Computed values

Hf₂Pt₂AlSb (hafnium platinum aluminum antimonide) [I-42d]
functional: DFT-PBEsol
volume: 20.2 A^3/atom

Nb₃Se₄ (niobium selenide) [P6₃/m]
functional: PET-OMat-S (machine-learned potential)
volume: 22.4 A^3/atom
measured: volume = 21.48 Å³/atom (diffraction)

Zr8Cu [I4/mmm]
functional: PET-OMat-S (machine-learned potential)
volume: 21.8 A^3/atom

Ag5BiTe6 [C2/m]
functional: MACE-MPA-0 (machine-learned potential)
volume: 26.9 A^3/atom

Mn2CoZn [F-43m]
functional: DFT-PBEsol
remark: doubtful
volume: 11.5 A^3/atom

ordered BeMg₂Te₀.₅SeS₁.₅ [Cm]
functional: DFT-HSE06
volume: 22.4 A^3/atom

Au₅Ga₂Ge₂ (gold gallium germanide) [C2/m]
functional: DFT-r2SCAN
volume: 19.7 A^3/atom

Pd₂Pt₃Te (palladium platinum telluride) [C2/m]
functional: DFT-HSE06
volume: 16.1 A^3/atom

Cu₃SbTeS₃ [Cm]
functional: DFT-r2SCAN
volume: 21.3 A^3/atom

ordered Ga₀.₅In₀.₅P₀.₇₅As₀.₂₅ [Cmm2]
functional: DFT-PBEsol
volume: 23.3 A^3/atom

Co-Ni-Cu compound Co₃NiCu₃ [I4mm]
functional: DFT-r2SCAN
volume: 11.1 A^3/atom

Cu₂O (copper oxide) [P4₃2₁2]
functional: DFT-PBEsol
volume: 12.4 A^3/atom
measured: Cu2O (Pn-3m): volume = 12.97 Å³/atom (diffraction)